Simulation summary

When SiSe2 in C2221, #20 is calculated with PET-OMat-S (machine-learned potential), the average volume per atom is 29.9 Å3/atom. In experiments on SiSe2 (Ibam), the volume is 28.25 Å³/atom (diffraction).
When ZrRhSb in F-43m, #216 (+0.5% biaxial strain in the (110) plane) is calculated with SCAN+rVV10, the average volume per atom is 20.5 Å3/atom.
We ran r2SCAN+rVV10 on PtNiSi in P42/mmc, #131 and found that its average volume per atom is 13.8 Å3/atom.
We ran PBEsol on Ta3VW2C3 in P3m1, #156 and found that its average volume per atom is 12.7 Å3/atom.
We ran PBEsol on In2AlP2Sb in P3m1, #156 and found that its average volume per atom is 26.5 Å3/atom.
We ran PET-MAD-S 1.6 (machine-learned potential) on CdBi2SiN4 in I-42m (at 10 GPa) and found that its average volume per atom is 15.0 Å3/atom.
When Zr6CN5 in R32 is calculated with PBEsol, the average volume per atom is 12.2 Å3/atom.
When AgPbTeF in P4/nmm is calculated with rev-vdW-DF2, the average volume per atom is 23.3 Å3/atom.
We ran PET-OMat-S (machine-learned potential) on AgAlSnS4 in I-4 (+0.8% biaxial strain in the (001) plane) and found that its average volume per atom is 25.0 Å3/atom.
We ran LDA on Al in I4/mmm, #139 and found that its average volume per atom is 16.3 Å3/atom. In the lab, Al (Fm-3m) shows a volume of 16.41 Å³/atom (diffraction).
When In2GaAlP4 in Cm, #8 (-2.4% biaxial strain in the (100) plane) is calculated with PET-OMat-S (machine-learned potential), the average volume per atom is 22.7 Å3/atom.
We ran PET-OMat-S (machine-learned potential) on As5AlN3P3 in P3m1 and found that its average volume per atom is 21.0 Å3/atom.
We ran PBEsol on BaSi2 in P4332 and found that its average volume per atom is 24.6 Å3/atom. When BaSi2 (P-3m1) is measured, the volume is 25.20 Å³/atom (diffraction).
When NaLaZrO4 in P4/nmm is calculated with PET-OMat-S (machine-learned potential), the average volume per atom is 15.3 Å3/atom.
We ran MS-B86bl on MgY3Si2 in P4/mmm, #123 and found that its average volume per atom is 23.8 Å3/atom.
We ran r2SCAN+rVV10 on BaCa2LaAu in P4/mmm and found that its average volume per atom is 40.9 Å3/atom.
When ZrMn2 in I4/mmm, #139 is calculated with HSE06, the average volume per atom is 14.0 Å3/atom.
We ran HSE06 on BaZnGa2Al in I-4m2, #119 (+1% uniaxial strain along [001]) and found that its average volume per atom is 22.5 Å3/atom.
When LaGeNO2 in Imma, #74 is calculated with PBEsol, the average volume per atom is 11.5 Å3/atom.
When IrNi2MgB in P4/mmm is calculated with PBEsol, the average volume per atom is 12.0 Å3/atom.
We ran r2SCAN+rVV10 on BaIrCoB2 in I-4m2 and found that its average volume per atom is 16.3 Å3/atom.
We ran LDA on SrSbNO2 in Ima2, #46 and found that its average volume per atom is 13.2 Å3/atom.
When Cs2SrSnTe4 in I-42m, #121 is calculated with MS1, the average volume per atom is 45.2 Å3/atom.
We ran SevenNet-l3i5+D3(BJ) (machine-learned potential) on PN2F5 in P1, #1 (at 1.5 GPa) (remark: doubtful: it relaxed to a cell whose proportions differ from the given one's by over 8%) and found that its average volume per atom is 15.5 Å3/atom.
When GaAlPSb in Pmm2 is calculated with PET-OMAD-S (machine-learned potential), the average volume per atom is 24.2 Å3/atom.
When Sb2S2Se in R-3m, #166 is calculated with rVV10, the average volume per atom is 26.2 Å3/atom.
We ran PET-OMat-S (machine-learned potential) on Ni2GaAl in P63/mmc and found that its average volume per atom is 13.0 Å3/atom.
We ran r2SCAN on Mn2CoAl in F-43m, #216 (-1.5% biaxial strain in the (110) plane) (remark: doubtful: the run may have ended in a false, metastable or unconverged electronic or spin state) and found that its average volume per atom is 12.6 Å3/atom.
We ran PBEsol on Sr2Pd2Ag in C2/m and found that its average volume per atom is 23.6 Å3/atom.
When ZrSn2S3Se3 in P3m1, #156 is calculated with PET-OMat-S+D3(BJ) (machine-learned potential), the average volume per atom is 24.0 Å3/atom.
We ran r2SCAN on CaLaAlGaSi2 in C2/m and found that its average volume per atom is 22.4 Å3/atom.
We ran SCAN on MgPtPdGa in Pmmm, #47 and found that its average volume per atom is 14.5 Å3/atom.